Computed values

Task: estimate the r2SCAN result for C_{N} (next to 3 Al and 1 Ga) in trigonal Ga2AlN3 (P3m1) (1/12 substitution).
Answer: calculated max. energy gap near E_F 2.164 eV and calculated energy gap between occupied and unoccupied states 0.000 eV
In the lab, Ga2AlN3 (alloy, P63mc) shows a band gap of 4.09 eV (film, photoluminescence peak).

Task: estimate the HSE06@PBE result for neutral Va_{O} (next to 1 P) in high-temperature tetragonal niobium oxyphosphate (28-atom simulation cell).
Answer: calculated max. energy gap near E_F 4.052 eV and calculated energy gap between occupied and unoccupied states 4.052 eV

Q: What does PBE give for neutral Va_{I} in rhombohedral Cs3RbBr2I2 (R-3m) (32-atom simulation cell)?
A: The calculated max. energy gap near E_F is 3.349 eV and the calculated energy gap between occupied and unoccupied states is 0.000 eV.

Task: estimate the PBE+D3(BJ) result for trigonal Ge3N4 (germanium nitride) (P31c).
Answer: calculated max. energy gap near E_F 2.268 eV and calculated energy gap between occupied and unoccupied states 2.268 eV

Task: estimate the PBE0@PBE result for a neutral O vacancy (site 3 of 4) in SnSi3O8 (C2) (24-atom cell).
Answer: calculated max. energy gap near E_F 5.244 eV and calculated energy gap between occupied and unoccupied states 5.244 eV

Task: estimate the HSE06+D3(BJ) result for trigonal In2GaPAs2 (P3m1).
Answer: calculated max. energy gap near E_F 0.520 eV and calculated energy gap between occupied and unoccupied states 0.520 eV

Task: estimate the HSE06@PBE result for MgCdZnO3 (P3m1).
Answer: calculated max. energy gap near E_F 1.991 eV and calculated energy gap between occupied and unoccupied states 1.991 eV

Task: estimate the PBEsol result for Hf_{Ti} in orthorhombic TiSi2O6 (C222) (1/4 substitution).
Answer: calculated max. energy gap near E_F 4.231 eV and calculated energy gap between occupied and unoccupied states 4.231 eV

Q: What does LDA give for Se_{S} in rhombohedral Pb2TeS (R-3m) (14.3% Se doping, in-plane biaxial strain of -1.5%, (0001) orientation (pseudocubic {111}))?
A: The calculated max. energy gap near E_F is 0.301 eV and the calculated energy gap between occupied and unoccupied states is 0.301 eV.

Task: estimate the r2SCAN result for Se substituting for Sb in Al2AsSb (R3m) (1 in 7).
Answer: calculated max. energy gap near E_F 1.123 eV and calculated energy gap between occupied and unoccupied states 0.000 eV

Task: estimate the r2SCAN0 result for neutral Al_{As} in zinc blende aluminum arsenide (54-atom simulation cell) (remark: doubtful).
Answer: calculated max. energy gap near E_F 1.057 eV and net spin magnetic moment per cell 2 μB
Experimentally, undoped AlAs (cubic, F-43m) has a band gap of 2.16 eV (indirect).

Q: What does HSE06@PBE give for monoclinic SnGeSiN4 (Pm)?
A: The calculated max. energy gap near E_F is 3.084 eV and the calculated energy gap between occupied and unoccupied states is 3.084 eV.